Within PBEsol, anatase titanium(IV) oxide is found to have a calculated E_gap of 2.08 eV. Experimentally, TiO2 (I41/amd) has an optical gap of 3.2 eV (the edge, not the first allowed direct transition, at room temperature, by optical absorption).
Within r²SCAN, ThCdNAs (R-3m, no. 166) (ε_[11-20] = -1.5%, uniaxial) is found to have an E_strain of 1.859 meV per atom and a uniaxial tensile stress (negative in compression) of -1.904 GPa.
Within LAK, germanium (P4_32_12, no. 96) ((001) in-plane biaxial strain of -1.5%) is found to have an E_strain of 5.022 meV per atom and a mean biaxial stress (tension positive) of -2.430 GPa.
AgAuTlBiCl6 (R3, no. 146) was studied in r²SCAN, where its ΔE_f equals -0.83 eV/atom.
Cu2SiO4 (I-42d, no. 122) ((001) in-plane biaxial strain of +1.6%) was studied in PBEsol+DMFT, where its largest persistent d-electron local moment in the paramagnet equals 0.956 μ_B and its maximum instantaneous local moment of a d shell equals 0.981 μ_B.
CdPbTe2 (R3m) was studied in HISS, where its calculated smallest direct gap equals 1.662 eV and its reciprocal of the direction-averaged inverse hole effective mass equals 0.524 m_e.
Within DD-RSH-CAM, InAl5P6 (C222, no. 21) (with the lattice vectors of InAl5As6) is found to have a calculated smallest direct gap of 2.572 eV.
Within MACE-MPA-0 (machine-learned potential), Hf4RhZn (P4/mmm) is found to have a C44 of 68.12 GPa, an isotropic Poisson ratio (VRH) of 0.338, a longitudinal sound velocity v_l (polycrystalline) of 4.059 km/s, an aggregate shear-wave velocity V_S of 2.008 km/s and a Debye characteristic temperature from elastic data of 250.5 K.
HfZr4Au (P4/mmm) was studied in HSE06, where its calculated E_gap equals 0.00 eV.
Within SOGGA, RuPd2NiGe2 (P-4m2, no. 115) (ε_[001] = +0.5%, uniaxial) is found to have a density of states N(E) averaged over approximately E_F ± 0.2 eV of 0.784 states/eV per atom, an E_strain of 0.188 meV per atom and a uniaxial tensile stress (negative in compression) of 0.852 GPa.
Within PET-OMat-S (machine-learned potential), RbSbTe2 (R3m) is found to have a ΔE_f of -0.52 eV/atom.
Ba2SrRuSe6 (I4/m, no. 87) was studied in PBEsol, where its mass density equals 5.613 g/cm³, its mean NN distance equals 2.701 Å, its a-axis lattice constant equals 6.857 Å, its lattice constant c equals 11.79 Å and its average distance from the Se site to its first coordination shell equals 2.532 Å.
Within PET-MAD-S 1.6 (machine-learned potential), CaCo2Si2 (I4/mmm, no. 139) is found to have an atomic volume of 14.7 Å³ per atom.
MgCdRh2N2 (P4/mmm, no. 123) was studied in SG4, where its calculated E_gap equals 0.00 eV.
SrAl2Te4 (P4/nbm, no. 125) was studied in PBEsol, where its atomic volume equals 31.9 Å³ per atom.
Within PBEsol, Ba3Ti2S7 (I4/mmm, no. 139) is found to have an atomic volume of 23.3 Å³ per atom.